Computed values

r2SCAN run on NiInF6 in R-3, alternating spin-up and spin-down (0001) planes finished: D(E) averaged from about 0.4 eV below to about 0.4 eV above EF = 0.342 states/eV per atom, largest local spin magnetic moment μ_spin = 0.961 μ_B
PBEsol run on In5Hf4Zn in P4/mmm finished: D(E) averaged from about 0.2 eV below to about 0.2 eV above EF = 0.547 states/eV per atom
MACE-MPA-0 (machine-learned potential) run on Bi3CuCo in P63mc finished: cell volume per atom = 23.2 Å^3/atom
r2SCAN run on Ga4Mn in Im-3m, +1.5% [110]/[001] shear strain (remark: not the ground state) finished: net spin moment = 0.17 Bohr magnetons per atom
sX-LDA run on In2CaSb in P4/mmm finished: computed energy band gap = 0.00 eV
DD-r2SCANH run on GaAlCu2O4 in P-6m2 finished: computed minimum direct band gap = 4.321 eV
LAK run on Pb5MgSe3Te3 in P3m1, on the lattice of Pb5CdSe3Te3 finished: computed energy band gap = 1.04 eV
PBEsol run on GaCuDy2 in P4/mmm, -2.25% uniaxial deformation along [001] (remark: not the ground state) finished: D(E) averaged from about 0.2 eV below to about 0.2 eV above EF = 4.777 states/eV per atom, average Fermi velocity = 0.588 10⁵ m/s, spin polarisation near the Fermi level = -85.03 %, largest local spin magnetic moment μ_spin = 4.674 μ_B, strain energy Es = 1.610 meV per atom, uniaxial stress (+ tensile, − compressive) = -1.140 GPa
BEEF-vdW run on Ag2In4BiSbSe4 in C222 finished: ΔHf = -0.25 eV/atom
EAM (force field) run on Cu3PtNi in Imm2 finished: cell volume per atom = 11.8 Å^3/atom
MGGAC run on CTe2 in Pbcn (remark: doubtful) finished: direction-averaged hole mass mh (harmonic mean) = 0.526 m0
LAK run on KBaGeO3F in P-6m2 finished: ΔHf = -2.38 eV/atom
r2SCAN run on rutile SnO2 finished: crystal density = 6.869 g/cc, average nearest-neighbour interatomic distance = 2.062 Å, lattice parameter a = 4.766 Å, cell parameter along the c axis = 3.208 Å, shortest interatomic distance involving Sn = 2.062 Å [measured: density 6.95 g/cm³ (cassiterite, single crystal), a = 4.72, c = 3.18 Å (powder, room-temperature XRD)]
HSE06 run on Cu3SbTe4 in Pmm2, ordered, space group Amm2 finished: computed energy band gap = 0.00 eV
r2SCAN run on ordered Mg0.75Zn0.25O in Cmmm (remark: doubtful) finished: direction-averaged hole mass mh (harmonic mean) = 1.663 m0
mBEEF run on NiLaO6Cl in P312 (remark: not the ground state) finished: ΔHf = -1.06 eV/atom